| Formula | Space group | Case | experiment | Theory | Remark | Calculated band gap [eV] |
|---|---|---|---|---|---|---|
| BeCu₂Cl₄ | I-42m | - | - | DFT-HSE06 | - | 4.0 |
| MgFe₂O₃ | C2/m | at 4.5 GPa | - | DFT-HSE06 | not the ground state; doubtful | 2.8 |
| Fe₂CoPtNi₂ | P4mm | -2.4% biaxial strain in the (110) plane | - | optB88-vdW | - | 0.0 |
| Ga₄SnSb₂Te | I-42m | - | - | DFT-HSE06 | - | 0.7 |
| SrWS₄ | I4₁/a | on the lattice of CaWS4 | - | DFT-HSE06 | - | 1.9 |
| MoRuP | P-62m | - | MoRuP (Pnma): band gap 0 eV (a metal, no gap) | AM05 | - | 0.0 |
| Y₂Sc₃In₂N₇ | R3m | -1.5% biaxial strain in the (0001) plane | - | vdW-DF3-opt2 | - | 0.5 |
| Cu6SnMoSe4S4 | Imm2 | - | - | DFT-r2SCAN | - | 0.5 |
| K₂CdZrO₄ | I-4 | - | - | GW (G0W0@HSE06) | - | 4.8 |
| MgZn₅ | P-6m2 | on the lattice of MgAl5 | unstrained MgZn5 (phase not stated): band gap 0 eV (metallic, no gap) | DFT-PBEsol | - | 0.0 |
| BiSb₃Se₄Te₂ | Cm | - | - | r2SCAN+D3(BJ) | - | 0.5 |
| SrAuSn₃ | I4mm | - | - | rSCAN | - | 0.0 |
| KTlPb₂Cl₆ | R3 | +1% biaxial strain in the (10-10) plane | - | DFT-HSE06 | - | 3.9 |
| AlCoCuNi | Pmmm | - | - | DFT-r2SCAN | - | 0.0 |
| Mg3ZnSe4 | Cm | - | - | DFT-HSE06 | - | 3.1 |
| YWO₄ | C2/c | - | - | HSE03 | doubtful: a missing or small moment may come from starting with too little spin, or none | 0.0 |